CsBe4As2P (C2/m); SevenNet-0 (machine-learned potential); min. optical phonon freq. at Γ (imag. as negative) 48.66 cm-1
tetragonal CsSn2Br5 (I4/mcm), +1.5% axial strain in the [110] direction; PBEsol; atomic volume 33.3 A^3/atom [measured: unstrained CsSn2Br5 (I4/mcm): volume 34.36 Å³/atom (diffraction)]
trigonal Sb5AlN3As3 (P3m1); HSE06; density of states N(E) averaged over approximately E_F ± 0.4 eV 0.295 states/eV per atom
Au5In2Sb2 (P-3m1); PBEsol; cell parameter a 4.102 Å; lattice parameter c 13.53 Å; mass per unit volume 12.28 g cm⁻³; average nearest-neighbor distance ⟨d_NN⟩ 2.793 Å
hexagonal CoPtNi6 (P-6m2); rMS-RPBEl; density of states N(E) averaged over approximately E_F ± 0.2 eV 1.334 states/eV per atom; spin polarization near the Fermi level -74.50 %; highest spin moment of any atom 2.009 Bohr magnetons
monoclinic ordered Cs0.5K0.5AuCl4 (C2); PBEsol; atomic volume 29.6 A^3/atom
Na6Si2O7 (P2/c), on the lattice of Ag6Si2O7; G0W0+BSE; binding energy E_b of the lowest-energy direct exciton 1.144 eV; n at 589 nm including e–h interaction 1.583 [measured: unstrained Na6Si2O7 (phase not stated): refractive index 1.524 (at 589 nm, least principal value)]
Hf2PtS6 (R-3), at 2 GPa; rev-vdW-DF2; photon energy at which the absorption coefficient reaches 10 μm⁻¹ 1.448 eV; R at 589 nm 38.10 %; optical constant n at 193 nm 2.150; extinction coefficient k at 193 nm 1.701
tetragonal Rb3NbO4 (I-42m), +4.5% (100) biaxial strain, out-of-plane dimension fixed; SCAN; average electron effective mass 0.61 m_0
hexagonal Sn2GePb (P-6m2); SCAN+rVV10; density of states N(E) averaged over approximately E_F ± 0.2 eV 0.174 states/eV per atom
Pb2GeCl6 (R-3m); HSE06 (remark: doubtful: it includes the strain energy of another functional's geometry); ΔH_f -0.99 eV atom⁻¹
tetragonal Ti2RuSi2 (P4/mbm), uniaxial ε_[100] = -2.4%, ε_⊥ = 0; PBEsol; density of states N(E) averaged over approximately E_F ± 0.2 eV 0.604 states/eV per atom; strain energy 9.457 meV atom⁻¹; axial stress under uniaxial loading (tensile positive) -8.725 GPa
hexagonal ZrRhAl (P-62m); PET-OMAD-S (machine-learned potential); second-order elastic constant C44 70.26 GPa; polycrystalline Poisson's ratio ν (Hill average) 0.359; v_L (polycrystal) 5.349 km s⁻¹; polycrystalline transverse sound velocity 2.507 km s⁻¹; Debye temperature (elastic) 328.0 K
delafossite CuAlO2 (R-3m), +1% uniaxial strain along [1-100]; PET-OMAD-S+D3(BJ) (machine-learned potential); atomic volume 9.8 A^3/atom [measured: unstrained CuAlO2 (R-3m): volume 10.04 Å³/atom (diffraction)]
ScGaF6 (R-3); HSE06; ΔH_f -3.50 eV atom⁻¹
cubic HfScIr2 (Fm-3m); MACE-MPA-0 (machine-learned potential); atomic volume 17.3 A^3/atom
orthorhombic K2CdGeSe3S (Cmm2); PET-OMat-S (machine-learned potential); K_0 20 GPa
trigonal ordered Ti0.25Zr0.75SSe (P3m1), +1% axial strain in the [1-100] direction; rev-vdW-DF2; strain energy 0.760 meV atom⁻¹; axial stress under uniaxial loading (tensile positive) 1.146 GPa
Ba3Zn2Sn4 (C2/m), +1% biaxial strain in the (001) plane; r2SCAN; density of states N(E) averaged over approximately E_F ± 0.2 eV 0.246 states/eV per atom; strain energy 1.737 meV atom⁻¹; ⟨σ_∥⟩ (tension positive) 0.863 GPa
rhombohedral Ca4HgPb2 (R-3m); PBEsol; ΔH_f -0.60 eV atom⁻¹
CsAlSe2 (C2/c); SOGGA (remark: without LO-TO splitting); ω_max(Γ) 436 cm-1
hexagonal La3CuZrS7 (P63); PET-OMat-S (machine-learned potential); atomic volume 24.1 A^3/atom
ScHSSe (Cmc21); LDA; hole effective mass (harmonic mean over directions) 0.459 m_0
trigonal ordered Ga0.5In0.5As0.75Sb0.25 (P3m1); r2SCAN; ΔH_f -0.33 eV atom⁻¹
orthorhombic Ta2Ir5Co (Amm2), (001) biaxial strain, ε = +0.5%; PBEsol; atomic volume 14.3 A^3/atom
rhombohedral V3Cr3Ge2 (R32), (0001) biaxial strain, ε = -0.8%; PET-OMat-S (machine-learned potential); strain energy 1.959 meV atom⁻¹; ⟨σ_∥⟩ (tension positive) -3.141 GPa
Cu2GaAlS4 (Ama2); MACE-MPA-0 (machine-learned potential); relative energy E_rel (reference: I-42m ordering) 35.83 meV atom⁻¹
orthorhombic TaNb2VN4 (Pmm2), (001) biaxial strain, ε = +2%; PBEsol; min. optical phonon freq. at Γ (imag. as negative) 174.6 cm-1
monoclinic SrBiO3, (010) biaxial strain, ε = -1.5%; PBEsol; median optical transition energy 2.991 eV; strain energy 4.515 meV atom⁻¹; ⟨σ_∥⟩ (tension positive) -2.944 GPa
orthorhombic Hf2Pt3Cu3 (Pmmm); PBEsol; atomic volume 15.0 A^3/atom
tetragonal Sr3Li2Fe2O5Se2 (I4/mmm); PBEsol; mass per unit volume 5.036 g cm⁻³; average nearest-neighbor distance ⟨d_NN⟩ 2.235 Å; cell parameter a 3.901 Å; lattice parameter c 27.15 Å; average Li-site bond length (8 nearest neighbors) 2.633 Å
tetragonal Pb2KCuS2F2 (P-4m2); SevenNet-0 (machine-learned potential); ΔH_f -0.99 eV atom⁻¹